Simulation summary

DFT-HSE06 predicts that BaTa2Se2S4 (Cm, #8) (P = 0.5 GPa) has a lattice constant a of 11.82 Å, a b-axis length of 4.709 Å, a c-axis length of 9.499 Å, a density ρ of 5.255 g/cm3, a mean NN distance of 2.421 Å and a shortest bond length from Ta to its first coordination sphere of 2.246 Å.
DFT-HSE06 gives Ba2LaTaO6 (C2/m) a lattice constant a of 10.51 Å, a b-axis length of 6.084 Å, a c-axis length of 6.148 Å, a density ρ of 7.133 g/cm3, a mean NN distance of 2.176 Å and a conventional unit cell angle β of 125.1 °.
DFT-PBEsol gives Mg2GaAl2 intermetallic (P2/m, #10) a lattice constant a of 4.374 Å, a b-axis length of 3.048 Å, a c-axis length of 7.283 Å, a density ρ of 3.084 g/cm3, a mean NN distance of 2.775 Å and a conventional unit cell angle β of 107.1 °.
DFT-r2SCAN gives TaNbN2 (tantalum niobium nitride) (P-3m1, #164) ((11-20) biaxial strain, ε = +1.5%) a lattice constant a of 2.944 Å, a c-axis length of 5.956 Å, a density ρ of 11.36 g/cm3, a mean NN distance of 2.237 Å, a shortest bond length from Nb to its first coordination sphere of 2.271 Å and a longest Nb bond length in the first coordination shell of 2.281 Å.
DFT-r2SCAN gives La2CoSiGe (Cm) (-1.6% uniaxial strain along [100]) a lattice constant a of 10.98 Å, a b-axis length of 4.216 Å, a c-axis length of 10.96 Å, a density ρ of 6.425 g/cm3, a mean NN distance of 2.623 Å and a shortest bond length from Ge to its first coordination sphere of 2.471 Å.
DFT-PBEsol gives CaNiGa6 intermetallic (P4/mmm, #123) a lattice constant a of 4.158 Å, a c-axis length of 8.051 Å, a density ρ of 6.168 g/cm3 and a mean NN distance of 2.535 Å.
DFT-r2SCAN gives Sr2Cu2ZrSe5 (C2/m) (-1.5% uniaxial strain along [010]) a lattice constant a of 13.67 Å, a b-axis length of 3.985 Å, a c-axis length of 9.545 Å, a density ρ of 5.611 g/cm3, a mean NN distance of 2.568 Å and a shortest bond length from Cu to its first coordination sphere of 2.404 Å.
DFT-r2SCAN gives In5AsAlP7 (R3m, #160) ((0001) biaxial strain, ε = -3%) a lattice constant a of 4.066 Å, a c-axis length of 68.79 Å, a density ρ of 4.516 g/cm3, a mean NN distance of 2.453 Å, a shortest bond length from As to its first coordination sphere of 2.326 Å and a longest As bond length in the first coordination shell of 2.359 Å.
r2SCAN+D3(BJ) predicts that SeO3 (P-421c) (at 6 GPa) has a lattice constant a of 9.182 Å, a c-axis length of 4.615 Å, a density ρ of 4.335 g/cm3, a mean NN distance of 1.635 Å, a shortest bond length from Se to its first coordination sphere of 1.585 Å and a longest Se bond length in the first coordination shell of 1.592 Å. In experiments on SeO3 (P-421c) at ambient pressure, a = 9.636, c = 5.28 Å (diffraction). In experiments on SeO3 (tetragonal, P-421c) at ambient pressure, the density is 3.44 g/cm³ (298 K).
DFT-r2SCAN predicts that Ga7P2As3Sb2 (Cm, #8) has a lattice constant a of 29.00 Å, a b-axis length of 4.059 Å, a c-axis length of 5.726 Å, a density ρ of 5.119 g/cm3, a mean NN distance of 2.442 Å and a conventional unit cell angle β of 101.4 °.
DFT-r2SCAN predicts that Cr2B3 (Cmcm) has a lattice constant a of 2.913 Å, a b-axis length of 18.11 Å, a c-axis length of 2.936 Å, a density ρ of 5.850 g/cm3, a mean NN distance of 1.906 Å and a shortest bond length from B to its first coordination sphere of 1.700 Å. Experimentally, Cr2B3 (Cmcm) has a = 3.026, b = 18.115, c = 2.954 Å (diffraction, on the paper's own axes) and a density of 5.6 g/cm³ (orthorhombic).
DFT-r2SCAN gives Sc2W2BC2 (P1, #1) ((001) biaxial strain, ε = +0.8%) a lattice constant a of 5.803 Å, a b-axis length of 6.431 Å, a c-axis length of 6.386 Å, a density ρ of 8.632 g/cm3, a mean NN distance of 2.153 Å and a shortest bond length from C to its first coordination sphere of 2.042 Å.
HSE06+D3 gives C14H12Cl6Si2 (P-1) (at 1 GPa) a lattice constant a of 6.211 Å, a b-axis length of 8.467 Å, a c-axis length of 9.250 Å, a density ρ of 1.746 g/cm3, a mean NN distance of 1.316 Å and a shortest bond length from H to its first coordination sphere of 1.080 Å.
DFT-HSE06 predicts that Pb4Sn3S6Se (Cm) (+1% uniaxial strain along [010]) (remark: doubtful: the cell may not be fully relaxed) has a lattice constant a of 14.00 Å, a c-axis length of 12.62 Å, a shortest bond length from Pb to its first coordination sphere of 2.802 Å, a longest Pb bond length in the first coordination shell of 3.216 Å and a strain averaged over the two transverse directions of -0.308 %.
DFT-PBEsol predicts that NaNdO2 (sodium neodymium oxide) (R-3m, #166) (P = 6 GPa) has a lattice constant a of 3.464 Å, a c-axis length of 15.81 Å, a density ρ of 6.043 g/cm3, a mean NN distance of 2.361 Å, a shortest bond length from O to its first coordination sphere of 2.324 Å and a longest O bond length in the first coordination shell of 2.471 Å.
r2SCAN+D3(BJ) gives C4H5BrN2O (P-1, #2) a lattice constant a of 6.232 Å, a b-axis length of 7.052 Å, a density ρ of 2.078 g/cm3, a mean NN distance of 1.227 Å, a shortest bond length from H to its first coordination sphere of 1.008 Å and a longest H bond length in the first coordination shell of 1.093 Å.
DFT-r2SCAN predicts that SrCa4Ag5 intermetallic (P4/mmm, #123) ((001) biaxial strain, ε = -0.5%) has a lattice constant a of 3.733 Å, a c-axis length of 18.51 Å, a density ρ of 5.069 g/cm3, a mean NN distance of 3.198 Å, a shortest bond length from Sr to its first coordination sphere of 3.374 Å and a longest Sr bond length in the first coordination shell of 3.833 Å.
DFT-r2SCAN gives Cd2SnHg3Te6 (cadmium tin mercury telluride) (Cm, #8) (P = 6 GPa) a lattice constant a of 13.96 Å, a b-axis length of 4.202 Å, a c-axis length of 11.91 Å, a density ρ of 9.011 g/cm3, a mean NN distance of 2.942 Å and a shortest bond length from Sn to its first coordination sphere of 2.961 Å.
DFT-r2SCAN gives Nb5Ag2 intermetallic (I4/mmm, #139) ((110) biaxial strain, ε = +1.2%) a lattice constant a of 3.360 Å, a c-axis length of 22.37 Å, a density ρ of 8.949 g/cm3, a mean NN distance of 2.795 Å, a shortest bond length from Ag to its first coordination sphere of 2.797 Å and a longest Ag bond length in the first coordination shell of 3.360 Å.
r2SCAN+D3(BJ) predicts that TaSn2S2Se4 (C2/m, #12) has a lattice constant a of 13.84 Å, a b-axis length of 3.643 Å, a c-axis length of 8.940 Å, a density ρ of 6.044 g/cm3, a mean NN distance of 2.579 Å and a conventional unit cell angle β of 103.3 °.
DFT-r2SCAN predicts that La2YIn3Te6 (C2/m) has a lattice constant a of 7.903 Å, a b-axis length of 13.68 Å, a c-axis length of 8.488 Å, a density ρ of 5.623 g/cm3, a mean NN distance of 3.212 Å and a conventional unit cell angle β of 108.1 °.
DFT-PBEsol predicts that Fe4IrNiSi2 (iron iridium nickel silicide) (P-4m2, #115) has a lattice constant a of 4.035 Å, a c-axis length of 5.571 Å, a density ρ of 9.710 g/cm3 and a mean NN distance of 2.431 Å.
DFT-r2SCAN gives V2Ga3Si (vanadium gallium silicide) (Fdd2, #43) a lattice constant a of 5.129 Å, a b-axis length of 17.02 Å, a c-axis length of 8.914 Å, a density ρ of 5.790 g/cm3 and a mean NN distance of 2.537 Å.
HSE06+D3 predicts that C5H5N3O (P-1, #2) has a lattice constant a of 5.127 Å, a b-axis length of 5.680 Å, a c-axis length of 9.849 Å, a density ρ of 1.529 g/cm3 and a mean NN distance of 1.144 Å. Experimentally, it has a = 5.216, b = 5.723, c = 9.926 Å (295 K, high-resolution powder X-ray diffraction, on the paper's own axes).